{"formula": "MnFeCo2", "sg": "P2/m", "case": "+2.4% (010) biaxial strain", "xc": "DFT-LDA", "calculated band gap Eg [eV]": 0.00}
{"formula": "Ag2ClBr", "sg": "Amm2", "xc": "GFN1-xTB (tight binding)", "calculated band gap Eg [eV]": 1.48}
{"formula": "KScCd2F8", "sg": "Cm", "xc": "WC", "calculated band gap Eg [eV]": 3.90}
{"formula": "La2O3", "sg": "P6/mmm", "case": "started as P321", "lab value": "La2O3 (P-3m1): band gap = 5.34 eV (optical spectra)", "xc": "GW (G0W0 from PBE)", "calculated band gap Eg [eV]": 2.67}
{"formula": "InGaN2", "sg": "R3m", "case": "-3.6% biaxial strain in the (0001) plane, other dimensions held", "lab value": "In0.5Ga0.5N (alloy, wurtzite, P63mc): band gap = 1.75 eV (film, 295 K, optical absorption)", "xc": "GW (G0W0 from PBEsol)", "calculated band gap Eg [eV]": 0.86}
{"formula": "GaAlSb2", "sg": "P3m1", "xc": "DFT (PBEsol)", "calculated band gap Eg [eV]": 0.15}
{"formula": "CsTlSn2Cl6", "sg": "P4/mmm", "xc": "HSE06@PBE", "calculated band gap Eg [eV]": 1.05}
{"formula": "MgZnO2", "sg": "P-4m2", "case": "+1.5% biaxial strain in the (001) plane, other dimensions held", "lab value": "Mg0.5Zn0.5O (alloy): band gap = 4.5 eV (film, metastable solid solution)", "xc": "PBE+U+D3(BJ)", "calculated band gap Eg [eV]": 2.07}
{"formula": "Sr3Zr2O7", "sg": "I4/mmm", "xc": "r2SCAN+rVV10", "calculated band gap Eg [eV]": 3.75}
{"formula": "K3TaO8", "sg": "I-42m", "case": "-1.6% biaxial strain in the (001) plane", "xc": "PBE0@PBE", "calculated band gap Eg [eV]": 6.31}
{"formula": "MnFe2", "sg": "Fmmm", "case": "strained +1.5% in shear between [001] and [100]", "xc": "LAK", "calculated band gap Eg [eV]": 0.00}
{"formula": "Ge4STeSe2", "sg": "Pm", "case": "-0.5% (001) biaxial strain", "xc": "DFT (PBEsol)", "calculated band gap Eg [eV]": 0.71}
{"formula": "Pb8SSe7", "sg": "Amm2", "xc": "HSE06@PBE", "calculated band gap Eg [eV]": 0.69}
{"formula": "Hf3C2", "sg": "P63/mmc", "xc": "optB88-vdW", "calculated band gap Eg [eV]": 0.00}
{"formula": "RbNbF3", "sg": "Pm-3m", "case": "under uniaxial strain of +1.2% in the [110] direction", "xc": "DFT (PBE)", "calculated band gap Eg [eV]": 0.00}
{"formula": "ZrF4 (zirconium(IV) fluoride)", "sg": "P2/c", "xc": "HSE06@PBE", "calculated band gap Eg [eV]": 8.34}
{"formula": "PbSe (lead monoselenide)", "case": "2D slab", "xc": "DFT (r2SCAN)", "calculated band gap Eg [eV]": 1.53}
{"formula": "AuAlBr4", "sg": "Cmmm", "xc": "PBEsol0", "calculated band gap Eg [eV]": 1.52}
{"formula": "β1-trinickel silicide", "lab value": "band gap = 0 eV (metallic, no gap)", "xc": "rSCAN", "calculated band gap Eg [eV]": 0.00}
{"formula": "WAl", "sg": "C2/m", "case": "in the unit cell of TiAl", "xc": "DFT (PBE)", "calculated band gap Eg [eV]": 0.00}
{"formula": "Hf2GeSiTe2", "sg": "P-4m2", "case": "+1% biaxial strain in the (001) plane", "xc": "DFT (PBEsol)", "calculated band gap Eg [eV]": 0.00}
{"formula": "MgInAlO4", "sg": "R3m", "case": "under uniaxial strain of +2.4% in the [0001] direction", "xc": "DFT (PBEsol)", "calculated band gap Eg [eV]": 2.48}
{"formula": "BaAl4", "sg": "I4/mmm", "case": "+4.5% (001) biaxial strain", "xc": "RPBE", "calculated band gap Eg [eV]": 0.00}
{"formula": "MgLaYO4", "sg": "I4mm", "xc": "hybrid DFT (HSE06)", "calculated band gap Eg [eV]": 4.22}